DFT results

| Formula | Space group | Case | Theory | Remark | Result | lab value |
|---|---|---|---|---|---|---|
| beta-silver gallium oxide | - | ε_biax = +1% in the (100) plane, all other strains zero | hybrid DFT (HSE06) | - | calculated smallest direct gap 1.921 eV; median energy of the optical transitions 8.766 eV | unstrained AgGaO2 (β, cristobalite structure, Pna21): band gap = 2.18 eV |
| GdSb2O4Cl | P4/mmm, no. 123 | - | N12 | - | formation energy -2.02 eV/atom | - |
| gold bismuth telluride (Au3BiTe4) | I4/mmm, no. 139 | - | DFT (r2SCAN) | - | volume 26.3 Å³/atom | - |
| Mg-La-Pt-Pd compound Mg3La3Pt2Pd | P-62m, no. 189 | under biaxial strain of -0.5% in the (0001) plane | DFT (PBEsol) | - | density of states within about 0.2 eV of the Fermi level 0.720 states/eV per atom; energy relative to the unstrained cell 0.292 meV/atom; mean in-plane stress, positive in tension -0.401 GPa | - |
| mercury rhodium silicide (HgRhSi2) | P4/nmm, no. 129 | - | r²SCAN+SOC | - | formation energy -0.12 eV/atom | - |
| V-Zn-Ga compound VZnGa | P63/mmc, no. 194 | - | DFT (PBEsol) | - | lattice constant a 4.188 Å; lattice constant c 5.459 Å; density 7.450 g/cm³; mean distance to the nearest neighbour 2.522 Å; shortest distance from Zn to its first shell of neighbours 2.418 Å; longest distance from Zn to its first shell of neighbours 2.777 Å | - |
| ZrTiSn2Se2 | P4mm | at 1 GPa | DFT (r2SCAN) | - | lattice constant a 3.921 Å; lattice constant c 8.210 Å; density 7.031 g/cm³; mean distance to the nearest neighbour 2.769 Å; shortest distance from Ti to its first shell of neighbours 2.733 Å; longest distance from Ti to its first shell of neighbours 2.975 Å | - |
| AgTe2O5 | C2/c, no. 15 | under biaxial strain of -1.6% in the (001) plane | r²SCAN+D3(BJ) | - | volume 14.7 Å³/atom | - |
| vanadium molybdenum oxide (V2MoO8) | Cmm2, no. 35 | - | WC | doubtful: it includes the strain energy of another functional's geometry | formation energy -2.16 eV/atom | - |
| cesium nickel telluride (Cs2NiTe2) | C2/m, no. 12 | - | hybrid DFT (HSE06) | doubtful: it includes the strain energy of another functional's geometry | formation energy -0.84 eV/atom | - |
| CoInPd4 | Pm | - | DFT (LDA) | - | calculated band gap 0.00 eV | - |
| Ag2SiS3 | Cmc21, no. 36 | - | BEEF-vdW | - | calculated band gap 1.31 eV | - |
| GeZr2C2Sn | I-4m2, no. 119 | - | PET-OMat-S (machine-learned potential) | - | volume 19.7 Å³/atom | - |
| niobium selenide (Nb5Se4) | I4/m, no. 87 | +0.75% axial strain in the [100] direction | DFT (r2SCAN) | - | calculated band gap 0.00 eV | unstrained Nb5Se4 (I4/m): band gap = 0 eV (a metal, no gap) |
| YNi2B2C | I4/mmm | - | DFT (PBEsol) | - | volume 10.6 Å³/atom | - |
| Ba5As2OSe | P4/mmm | - | DFT (PBEsol) | - | electron effective mass 0.27 m_e | - |